- B1 zirconium carbide: revPBE volume 13.2 Å³/atom [measured: volume 12.98 Å³/atom (298 K, diffraction)]
- InGaSeTe (space group R3m, no. 160), +2.4% (0001) biaxial strain: RPBE+D3 volume 31.6 Å³/atom
- Cs2RuCl6 (space group Fm-3m), -0.75% uniaxial strain along [001]: CHGNet 0.3.0 (machine-learned potential) volume 32.6 Å³/atom
- NiCuSe2S2 (space group P2/m): CHGNet 0.3.0 (machine-learned potential) volume 17.4 Å³/atom
- Ga5NSb4 (space group Imm2, no. 44): GGA-PBE volume 25.5 Å³/atom
- cubic perovskite LAO: PBEsol+D3(BJ) volume 10.6 Å³/atom [measured: volume 11.08 Å³/atom (diffraction)]
- Ba2TiSnO6 (space group P4/mmm, no. 123), -2.25% (001) biaxial strain: rigid-ion Morse (force field) volume 13.1 Å³/atom
- KAlTe2 (space group I4/mcm, no. 140), -1% (001) biaxial strain: BLYP+D3 volume 33.2 Å³/atom
- CdZnSn2O6 (space group R3, no. 146), under uniaxial strain of +1.5% in the [0001] direction: GGA-PBEsol volume 12.2 Å³/atom
- MgZnO2 (space group P3m1): rSCAN volume 11.8 Å³/atom
- Ta5HfC3Si3 (space group Cm), -3% biaxial strain in the (001) plane: GGA-PBEsol volume 13.5 Å³/atom
- stannous fluoride (SnF2) (space group Fm-3m, no. 225): GGA-PBEsol volume 16.0 Å³/atom [measured: SnF2 (P212121): volume 18.11 Å³/atom (diffraction)]
- silicon carbide (SiC) (space group R-3m, no. 166): GFN1-xTB (tight binding) volume 11.7 Å³/atom [measured: SiC (24-layer polytype, R3m): volume 10.37 Å³/atom (diffraction)]
- W3Ag (space group R-3m, no. 166): rSCAN volume 15.9 Å³/atom
- Ti2HfCN2 (space group I4/mmm, no. 139), under uniaxial strain of -3% in the [001] direction: MACE-MPA-0 (machine-learned potential) volume 10.4 Å³/atom
- HfTiSi8C10 (space group Cm): GFN1-xTB (tight binding) volume 11.7 Å³/atom
- Ce2HfO6 (space group Immm, no. 71): GGA-PBEsol volume 12.2 Å³/atom
- LaHg2 (space group P6/mmm, no. 191), -3% (0001) biaxial strain: PET-OMat-S (machine-learned potential) volume 26.8 Å³/atom [measured: unstrained LaHg2 (P6/mmm): volume 25.83 Å³/atom (diffraction)]
- ZnGaAlSe4 (space group I-4, no. 82): LAK volume 25.2 Å³/atom
- Ba2YCu3O8 (space group P4/mmm, no. 123), -0.75% (100) biaxial strain: GGA-PBEsol volume 12.0 Å³/atom
- rutile titanium dioxide, -0.75% (100) biaxial strain: PET-OMat-S (machine-learned potential) volume 10.6 Å³/atom [measured: unstrained TiO2 (P42/mnm): volume 10.40 Å³/atom (diffraction)]
- TaW (space group Cmmm): EAM (force field) volume 16.8 Å³/atom
- Si2CN4 (space group Aea2), -2% biaxial strain in the (001) plane: GGA-PBE volume 13.1 Å³/atom
- NbSi (space group Cmmm): r²SCAN volume 15.7 Å³/atom
- Ru5Rh (space group P-6m2, no. 187): SevenNet-0 (machine-learned potential) volume 14.0 Å³/atom
- CoNi4Cu5 (space group P-6m2, no. 187), -0.75% (0001) biaxial strain: EAM (force field) volume 11.4 Å³/atom
- KFe2BiAs (space group I4mm, no. 107), +2.25% (100) biaxial strain: MACE-MPA-0 (machine-learned potential) volume 22.8 Å³/atom
- Mo4S5Se3 (space group P3m1, no. 156): PET-MAD-S 1.6+D3(BJ) (machine-learned potential) volume 18.8 Å³/atom
- InAlSb2 (space group P-4m2, no. 115), under uniaxial strain of +2.4% in the [001] direction: GGA-PBE volume 33.7 Å³/atom
- Ba4HfO6 (space group R-3c, no. 167), under uniaxial strain of +1% in the [0001] direction: SevenNet-l3i5 (machine-learned potential) volume 19.0 Å³/atom
- dinickel germanide (Ni2Ge) (space group P6_3/mmc, no. 194): revTPSS volume 11.2 Å³/atom
- epsilon-Ag3Sn (space group Pmmn, no. 59), +1.5% (001) biaxial strain: GGA-PBE volume 19.7 Å³/atom [measured: unstrained Ag3Sn (Pmmn): volume 18.49 Å³/atom (diffraction)]